Calculated properties

Task: estimate the PET-OMAD-S (machine-learned potential) result for hexagonal AgBSi [P6$_{3}$/mmc] (at 7.5 GPa).
Answer: volume 13.0 Å3/atom

Q: What does GFN1-xTB (tight binding) give for monoclinic C$_{2}$GeSi [C2/m] (at 1.5 GPa)?
A: The volume is 11.6 Å3/atom.

Task: estimate the DFT-PBE result for monoclinic CdMnTe$_{2}$ (cadmium manganese telluride) [Cm].
Answer: volume 33.9 Å3/atom

Q: What does DFT-r2SCAN give for hexagonal WTaSi$_{2}$ (tungsten tantalum silicide) [P$\bar{6}$m2]?
A: The volume is 15.4 Å3/atom.

Q: What does PET-MAD-S 1.6 (machine-learned potential) give for tetragonal AgLaNb$_{2}$O$_{7}$ (silver lanthanum niobium oxide) [I$\bar{4}$m2] (at 7.5 GPa)?
A: The volume is 13.7 Å3/atom.
As measured, AgLaNb2O7 (I41/acd) at ambient pressure has a volume of 14.63 Å³/atom (diffraction).

Task: estimate the PET-OMAD-S+D3(BJ) (machine-learned potential) result for tetragonal Ca$_{4}$AsI$_{5}$ [I4/mmm].
Answer: volume 36.6 Å3/atom

Q: What does DFT-PBE give for rhombohedral CaZnSn$_{2}$O$_{6}$ (calcium zinc tin oxide) [R3]?
A: The volume is 12.9 Å3/atom.

Q: What does DFT-r2SCAN give for monoclinic Nb$_{2}$WHfO$_{8}$ (niobium tungsten hafnium oxide) [C2/m]?
A: The volume is 11.8 Å3/atom.

Q: What does DFT-PBEsol give for CaY2CrO6 [R-3] (at 8 GPa)?
A: The volume is 11.7 Å3/atom.

Task: estimate the DFT-r2SCAN result for fluorite-type CoSi$_{2}$ [Fm$\bar{3}$m].
Answer: volume 12.5 Å3/atom
In the lab, it shows a volume of 12.87 Å³/atom (diffraction).

Task: estimate the CHGNet 0.3.0 (machine-learned potential) result for Sr2ZrMnO6 [P4/mmm].
Answer: volume 13.3 Å3/atom

Task: estimate the DFT-PBEsol result for tetragonal Lu$_{3}$InN$_{4}$ (lutetium indium nitride) [I4/mmm].
Answer: volume 13.0 Å3/atom